Simulation summary

With DFT-HSE06, we obtain for SnIrSe (P21/c) a calculated direct gap Eg^dir of 1.39 eV and a calculated band gap including spin-orbit coupling of 0.93 eV. Calculations on HoICl2 (C2/m) with DFT-HSE06 (remark: 4f levels left out) yield a calculated direct gap Eg^dir of 4.75 eV. Calculations on La3InTe6 (P21212) with DFT-HSE06 yield a calculated direct gap Eg^dir of 0.83 eV and a calculated band gap including spin-orbit coupling of 0.56 eV. With DFT-HSE06, we obtain for tetragonal lithium tellurate (P4_122, no. 91) a calculated direct gap Eg^dir of 4.58 eV, a theoretical density of 4.50 g/cm³ and a formation energy with respect to competing phases of -63 meV atom⁻¹. Measurements on it find a density of 4.48 g/cm³ (tetragonal, distorted inverse spinel, measured density). With DFT-r2SCAN, we obtain for CaZnSi2O6 clinopyroxene a calculated direct gap Eg^dir of 5.07 eV. Calculations on brownmillerite Sr2ScGaO5 with DFT-HSE06 yield a calculated direct gap Eg^dir of 4.53 eV, a calculated band gap including spin-orbit coupling of 4.53 eV, a theoretical density of 4.82 g/cm³ and a formation energy with respect to competing phases of -26 meV atom⁻¹. Calculations on wurtzite-derived Mg2SbN3 with DFT-HSE06 yield a calculated direct gap Eg^dir of 2.70 eV. With HSE06+D3, we obtain for orthorhombic Cu2GeTe2S (Cmc2_1, no. 36) a calculated direct gap Eg^dir of 0.83 eV, a calculated band gap including spin-orbit coupling of 0.62 eV, a theoretical density of 5.92 g/cm³ and a formation energy with respect to competing phases of 54 meV atom⁻¹. Calculations on rhombohedral Tl3ErSe3 (R-3, no. 148) with DFT-HSE06 (remark: 4f levels left out) yield a calculated direct gap Eg^dir of 1.67 eV and a calculated band gap including spin-orbit coupling of 1.41 eV. Calculations on cubic calcium metatantalate with DFT-HSE06 yield a calculated direct gap Eg^dir of 3.99 eV, a calculated band gap including spin-orbit coupling of 3.86 eV, a theoretical density of 7.03 g/cm³ and a formation energy with respect to competing phases of 82 meV atom⁻¹. In the lab, CaTa2O6 (phase not stated) shows a band gap of 4.0 eV. Calculations on zircon-type lutetium(III) phosphate with DFT-HSE06 yield a calculated direct gap Eg^dir of 8.03 eV and a calculated band gap including spin-orbit coupling of 8.03 eV. In the lab, it shows a band gap of 8.3 eV and an optical gap of 8.6 eV (host exciton creation energy). With r2SCAN+rVV10, we obtain for orthorhombic MgGa2SnN4 (Pmn2_1, no. 31) a calculated direct gap Eg^dir of 1.79 eV.